{"compound": "Hf2TiNb2C2N3", "space_group": "Imm2, No. 44", "method": "r2SCAN meta-GGA", "volumetric mass density [g/cm^3]": 9.811, "mean nearest-neighbour distance [Å]": 2.205, "lattice parameter along the a axis [Å]": 3.159, "b-axis lattice constant [Å]": 4.433, "cell parameter along the c axis [Å]": 15.88, "mean Ti–neighbor distance (6 nearest neighbors) [Å]": 2.213}
{"compound": "hafnium carbide", "system": "film, in (110) orientation,, about 10 Å thick, with Zr for the outermost Hf", "method": "GGA-PBE", "average DOS within approximately ±0.2 eV of the Fermi level [states/eV per atom]": 0.327}
{"compound": "Mg5ZnO6", "space_group": "Cmmm", "system": "(010) surface, 19.0 Å film", "method": "SevenNet-0 (machine-learned potential)", "surface energy [J/m2]": 0.83}
{"compound": "BaPtSb", "space_group": "P-6m2", "system": "neutral Sb vacancy, 24-atom cell", "method": "GGA-PBEsol", "average DOS within approximately ±0.4 eV of the Fermi level [states/eV per atom]": 0.549}
{"compound": "Ba2CaZr3O9", "space_group": "Amm2, No. 38", "method": "SevenNet-l3i5 (machine-learned potential)", "E_f [eV per atom]": -3.18}
{"compound": "MgCd3O4", "space_group": "Pm-3m, No. 221", "method": "r2SCAN meta-GGA", "mean atomic volume [A^3/atom]": 12.5}
{"compound": "copper(I) chloride", "space_group": "P4_2/ncm, No. 138", "method": "HSE06 hybrid DFT", "calculated minimum vertical band gap [eV]": 3.695, "experimental value": "CuCl (zincblende, F-43m): band gap = 3.4 eV"}
{"compound": "Ag2Al2Se3S", "space_group": "C2, No. 5", "method": "DFT-LDA", "mean atomic volume [A^3/atom]": 22.4}
{"compound": "MgCoGeO4", "space_group": "Imma, No. 74", "system": "neutral vacancy on the O sublattice (V_{O}) (next to 1 Co, 1 Ge and 2 Mg), 28-atom cell, from the pure elements", "method": "BLYP", "remark": "doubtful: it includes the strain energy of another functional's geometry", "E_form [eV]": 4.45}
{"compound": "HfZr2Ni3Al3", "space_group": "Amm2", "method": "SevenNet-l3i5 (machine-learned potential)", "E_f [eV per atom]": -0.67}
{"compound": "PdNiGe2", "space_group": "Pmn2_1, No. 31", "system": "(010) surface plane, 16.7 Å film", "method": "GGA-PBEsol", "work function [eV]": 4.67}
{"compound": "ZnPS3", "space_group": "C2/m, No. 12", "system": "two-dimensional structure, 2 layers", "method": "PET-MAD-S 1.6+D3(BJ) (machine-learned potential)", "cleaving energy [J/m2]": 0.33}
{"compound": "Cs2SiCl6", "space_group": "Fm-3m, No. 225", "method": "AM05", "remark": "doubtful", "directional harmonic mean hole mass ⟨1/mh*⟩⁻¹ [mₑ]": 2.326}
{"compound": "SnSc2Te4", "space_group": "R-3m, No. 166", "method": "rev-vdW-DF2", "lattice parameter along the a axis [Å]": 4.218, "cell parameter along the c axis [Å]": 41.70}
{"compound": "InTe", "space_group": "C2/m", "system": "(010) surface, 4.5 Å film", "method": "PBE+D3(BJ)", "ionisation energy [eV]": 5.09}
{"compound": "Cr3TaCN3", "space_group": "P3m1, No. 156", "system": "(11-20) surface plane, 6.9 Å film", "method": "GGA-PBEsol", "remark": "doubtful", "calculated band gap Eg [eV]": 0.00}
{"compound": "TaVO5", "space_group": "P2_1/m, No. 11", "system": "(010) surface plane, 9.4 Å film", "method": "GGA-PBE", "E_vac − E_CBM [eV]": 5.20}
{"compound": "GaAl2P3", "space_group": "Cc", "system": "(010) surface, 11.7 Å film", "method": "GGA-PBE", "surface energy [J/m2]": 0.81}
{"compound": "LaAlH6", "space_group": "R-3m, No. 166", "system": "(11-20) surface plane, 16.1 Å film", "method": "HSE06@PBE", "calculated minimum vertical band gap [eV]": 3.790}
{"compound": "titanium disulfide", "space_group": "P-3m1, No. 164", "system": "two-dimensional structure, 2 layers", "method": "DFT-LDA", "cleaving energy [J/m2]": 0.38}
{"compound": "MoPBr", "space_group": "R3m, No. 160", "method": "DFT-LDA", "average DOS within approximately ±0.2 eV of the Fermi level [states/eV per atom]": 0.183, "average vF [10⁵ m/s]": 3.251}
{"compound": "Au5CoSn6", "space_group": "P-3m1, No. 164", "system": "neutral Co self-interstitial (Co_{i}), 36-atom cell, from the pure elements", "method": "PET-OMat-S (machine-learned potential)", "E_form [eV]": -0.01}
{"compound": "alumina", "space_group": "R3m, No. 160", "system": "(11-20) surface plane, 7.5 Å film", "method": "DFT-LDA", "E_vac − E_CBM [eV]": 3.67, "experimental value": "Al2O3 (amorphous): electron affinity = 3 eV"}
{"compound": "ilmenite TiFeO3", "space_group": "R-3, No. 148", "method": "GGA-PBE", "mean atomic volume [A^3/atom]": 10.5, "experimental value": "volume = 10.53 Å³/atom (diffraction)"}